First-principles data

Crystal, Symmetry, System, experiment, Theory, Mean atomic volume [A^3/atom]
Ti3CrTe6, R-3, -, -, PBEsol, 23.2
HfSTe, P21/m, -, -, r2SCAN+rVV10, 27.7
ordered Mg₀.₈Hg₀.₂O, No. 12, -, -, PBEsol, 10.4
O₈Pd₂PtZn₂, No. 12, -, -, LAK, 11.8
As₂NbTe₃, No. 164, -, -, rev-vdW-DF2, 25.3
Cd₅Mg₂Te₇, No. 160, +0.75% biaxial strain parallel to (0001), -, PBEsol, 34.3
Cu₂Ga₂Sn, No. 164, -, -, HSE12, 17.7
Ge₂Hf₂Pd₄Si₂Zr, No. 71, -, -, r2SCAN+rVV10, 16.2
double perovskite strontium aluminum niobate, -, +1.5% biaxial strain parallel to (111), -, r2SCAN, 12.1
Ga4Al2NSb5, Pm, -, -, PBEsol, 25.4
Cu3Au-type Ir₃Zr, -, external pressure of 2 GPa, Ir3Zr (Pm-3m) at ambient pressure: volume = 15.29 Å³/atom (diffraction), SCAN, 14.9
Ta3TiMn8Ga4, Pm-3m, -, -, PET-OMat-S (machine-learned potential), 13.3
C14 Co₃Mo₂Si, -, -, -, PET-OMat-S (machine-learned potential), 12.0
AlInN₅Sc₃, No. 160, -0.75% biaxial strain parallel to (101̄0), -, PET-MAD-S 1.6 (machine-learned potential), 10.8
Cd₂MgS₄Sn, No. 44, -, -, r2SCAN+rVV10, 25.2
AlMgScTe₄, No. 82, -, -, HSE06, 34.8